Computed values

Crystal & Symmetry & Theory & Remark & Cell volume per atom [A^3/atom] & observed \\
\hline
fluorite-type LuH2 & Fm-3m & revPBE+D3 & - & 10.1 & volume 10.62 Å³/atom (diffraction) \\
orthorhombic chromium(II) orthosilicate & No. 70 & LDA & it relaxed far from the starting structure & 10.2 & volume 10.89 Å³/atom (diffraction) \\
orthorhombic VAgRb2S4 & No. 70 & rev-vdW-DF2 & - & 27.5 & volume 28.16 Å³/atom (diffraction) \\
tetragonal Heusler SnFeRh2 & - & LDA & - & 14.2 & - \\
skutterudite cobalt triarsenide & - & revPBE & - & 17.9 & volume 17.20 Å³/atom (diffraction) \\
orthorhombic SnAg2BaS4 & No. 23 & B3LYP & - & 27.6 & volume 24.78 Å³/atom (diffraction) \\
KGaSnSe4 & I222 & GGA-PBE & - & 33.8 & - \\
C15 Cr2Zr & No. 227 & SCAN & - & 16.4 & volume 15.65 Å³/atom (diffraction) \\
K3Ta2AsS11 & Cc & AM05 & - & 25.9 & volume 24.22 Å³/atom (100 K, diffraction) \\
tetragonal dicopper antimonide & No. 129 & PBE0 & - & 16.4 & volume 16.28 Å³/atom (diffraction) \\
BaAl4Se7 & Pc & optB88-vdW & - & 26.7 & volume 25.32 Å³/atom (93 K, diffraction) \\
α-boron suboxide & - & r2SCANh & - & 7.3 & volume 7.34 Å³/atom (diffraction) \\